Task: estimate the DFT-PBE result for trigonal ordered Ge0.25Si0.75 in P3m1.
Answer: density 3.082 g/cm³, mean distance to the nearest neighbour 2.385 Å, lattice constant a 3.895 Å, lattice constant c 6.434 Å and mean distance from the Ge site to its 4 nearest neighbours 2.409 Å

Task: estimate the DFT-PBE result for cubic Mg2Pb in Fm-3m (at p = 2 GPa).
Answer: volume 26 Å³/atom
When Mg2Pb (Fm-3m) at ambient pressure is measured, the volume is 26.38 Å³/atom (293 K, diffraction).

Task: estimate the DFT (LDA) result for monoclinic GeSi11 in C2 (remark: doubtful).
Answer: mean electron mass 0.28 m_e

Q: What does DFT-PBE give for monoclinic Fe3AuAlB7 in Pm (remark: doubtful: it includes the strain energy of another functional's geometry)?
A: The energy of formation is 0.0 eV/atom.

Task: estimate the HSEsol result for tetragonal ordered ZnS0.8Se0.2 in I-4m2 (+1.2% (001) biaxial strain).
Answer: theoretical band gap 2.9 eV

Q: What does MACE-MPA-0+D3(BJ) (machine-learned potential) give for rhombohedral ordered YIn0.5Ga0.5O3 in R3?
A: The bulk modulus is 155 GPa.

Task: estimate the HSE06+D3(BJ)-ATM result for tetragonal Hf3SnO8 in I-42m.
Answer: theoretical smallest direct gap 5.357 eV

Q: What does PET-MAD-S 1.6 (machine-learned potential) give for cubic TaMo in Pm-3m?
A: The shear modulus (Hill average) is 76.37 GPa, the Young's modulus (Hill average) is 201.1 GPa, the elastic constant C11 is 310.4 GPa, the elastic constant C12 is 119.2 GPa, the elastic constant C44 is 65.70 GPa and the Poisson's ratio (Hill average) is 0.317.

Task: estimate the MACE-MPA-0 (machine-learned potential) result for hexagonal NiZn in P-6m2.
Answer: energy of formation -0.1 eV/atom

Task: estimate the DFT-PBEsol result for monoclinic TaAs2 in C2/m (+0.8% (010) biaxial strain).
Answer: lattice constant a 9.420 Å, lattice constant b 3.356 Å, lattice constant c 7.817 Å, density 10.23 g/cm³, mean distance to the nearest neighbour 2.608 Å and shortest distance from Ta to its first shell of neighbours 2.660 Å
In experiments on TaAs2 (monoclinic C2/m), a = 9.343, b = 3.386, c = 7.762 Å (X-ray powder diffraction, on the paper's own axes). In experiments on unstrained TaAs2 (NbAs2 type, C2/m), the density is 10.34 g/cm³ (X-ray density, X-ray diffraction).

Q: What does DFT-PBEsol give for WMoO6 in P4cc?
A: The volume is 13 Å³/atom.

Task: estimate the PBE+U result for monoclinic Fe5B3O9F in Cm.
Answer: energy of formation -2.2 eV/atom

Q: What does DFT-r2SCAN give for trigonal CdPbTe2 in P3m1 (remark: doubtful)?
A: The hole mass (harmonic mean over directions) is 0.460 m_e.

Task: estimate the DFT-PBE result for Ag3AsSe3 in R3c (-3% biaxial strain in the (0001) plane, other dimensions held).
Answer: mean distance to the nearest neighbour 2.493 Å, shortest distance from Ag to its first shell of neighbours 2.544 Å and longest distance from Ag to its first shell of neighbours 2.861 Å

Task: estimate the DFT-r2SCAN result for tetragonal Cu15Al4 in P4/mmm (-1% (001) biaxial strain).
Answer: density of states within about 0.4 eV of the Fermi level 0.295 states/eV per atom, energy relative to the unstrained cell 1.229 meV/atom and mean in-plane stress, positive in tension -1.646 GPa

Task: estimate the DFT-r2SCAN result for tetragonal TaWRu3Co3 in P4mm.
Answer: density of states within about 0.2 eV of the Fermi level 0.779 states/eV per atom